Calculations on a 2D form of HfSSe (P3m1) (4 layers) with rSCAN (remark: doubtful) yield an electron affinity of 5.12 eV.
With DFT (PBE), we obtain for the (0001) surface of quartz (silica) (P3121) (9.2 Å film) an electron affinity of 4.77 eV. When SiO2 (amorphous) is measured, the electron affinity is 0.9 eV (300 K, approximate).
With DFT (PBEsol), we obtain for the (11-20) surface of K4ZnPAs (R3m) (11.3 Å film) an electron affinity of 2.21 eV.
Calculations on the (010) surface of In3Al2NAs4 (R3m) (4.0 Å film) with PBE+D4 yield an electron affinity of 3.72 eV.
With HSE06@PBE, we obtain for a (001) film of KI (about 11 Å thick, with Rb for the outermost K) an electron affinity of 1.37 eV.
Calculations on the (010) surface of BeZn2S2Se (Imm2) (5.6 Å film) with PBE0@PBE yield an electron affinity of 2.78 eV.
Calculations on the (100) surface of ordered In0.5Ga0.5Sb (Pmn21) (8.9 Å film) with HSE06 hybrid DFT yield an electron affinity of 3.70 eV.
With vdW-DF-cx, we obtain for a sheet of Sn3PtSe8 (C2/m) (2 layers) an electron affinity of 5.07 eV.
Calculations on the (010) surface of ordered Sn0.5Si0.5O2 (Cmmm) (12.9 Å film) with DFT (PBE) yield an electron affinity of 5.71 eV.
Calculations on the (110) surface of InP (indium phosphide) (8.3 Å film) with HSE06@PBE yield an electron affinity of 3.65 eV. In the lab, the (110) surface of InP (F-43m) shows an electron affinity of 4.4 eV ((110) face, derived from the photoelectric threshold).
Calculations on the (11-20) surface of In2GaN3 (P3m1) (3.4 Å film) with PBE+D3(BJ) yield an electron affinity of 4.13 eV.
With HSE06@PBE, we obtain for the (001) surface of B1 magnesium sulfide (13.1 Å film) an electron affinity of 2.42 eV.
With DFT (PBE), we obtain for the (010) surface of InGaAlN3 (Cm) (14.7 Å film) an electron affinity of 3.96 eV.
With HSE06@PBE, we obtain for a 2D form of rhombohedral molybdenum disulfide (1 layer) an electron affinity of 3.73 eV. Measurements on MoS2 (P63/mmc) find an electron affinity of 4 eV.
With DFT (PBEsol), we obtain for the (10-10) surface of wurtzite InAs (P63mc) (7.4 Å film) an electron affinity of 4.11 eV. In experiments on InAs (F-43m), the electron affinity is 4.9 eV (300 K).
Calculations on the (100) surface of trirutile-type magnesium tantalate (9.5 Å film) with revTPSS yield an electron affinity of 4.62 eV.